Benchmark for Pd3Cu3B (Fd-3m)

### Volume
| source | value | notes |
|---|---|---|
| r2SCAN | 12.33 Å³/atom | calculated |
| measured | 12.33 Å³/atom | 293 K, diffraction |